[rVV10] C4H8I4Sn (P-421c), P = 3 GPa: calculated band gap = 2.61 eV
[rVV10] CrMnO2F2 (Cmmm): volume = 10.9 Å³/atom
[PBEsol+SOC] HfTaO4 (P-421m): density of states within about 0.4 eV of the Fermi level = 0.487 states/eV per atom
[MS0] iron digermanide (P4/mmm), alternating spin-up and spin-down (110) planes: volume = 14.3 Å³/atom
[mBEEF] strontium copper tungstate (C2/m): calculated band gap = 0.73 eV
[r2SCANh] langasite-type Sr3Fe3Si2SbO14, parallel spin alignment: largest spin moment on one atom = 3.819 μB; vs lab value: Sr3Fe3Si2SbO14 (P321): ordered moment = 4.31 μB (for Fe, 1.8 K, neutron powder diffraction)
[SCAN] VNbO4 (P21/m), applied [001]–[100] shear of +6.75%: calculated band gap = 0.22 eV
[DFT (LDA)] ScTiRu6B (I-4m2): calculated band gap = 0.00 eV
[MACE-MPA-0 (machine-learned potential)] Zr3Ni4Zn2 (C2/m): energy of formation = -0.37 eV/atom
[rMS-RPBEl] ZrVS2Se2 (P-6m2) (remark: doubtful: it includes the strain energy of another functional's geometry): energy of formation = -0.85 eV/atom
[DFT (PBEsol)] Al8C2S7O (Cm), -0.75% (010) biaxial strain: hole mass (harmonic mean over directions) = 1.042 m_e, energy relative to the unstrained cell = 0.730 meV/atom, mean in-plane stress, positive in tension = -0.792 GPa
[DFT (r2SCAN)] Mn5Fe (Cm): shortest distance from Mn to its first shell of neighbours = 2.389 Å, longest distance from Mn to its first shell of neighbours = 2.479 Å
[DFT (PBEsol)] Sc3GaAl3P7 (R3m): hole mass (harmonic mean over directions) = 0.456 m_e
[SCAN+rVV10] C10H6As4Se4 (Fmmm): hole mass (harmonic mean over directions) = 0.641 m_e
[rSCAN] Ti2TaAl3 (Cmmm): reflectance at 589 nm = 50.41 %, refractive index at 589 nm = 2.920, extinction coefficient at 589 nm = 2.861, refractive index at 193 nm = 2.178, extinction coefficient at 193 nm = 2.493
[hybrid DFT (HSE06)] KLiCrO4 (I-4), +2% (001) biaxial strain: strain normal to the (001) plane = -2.526 %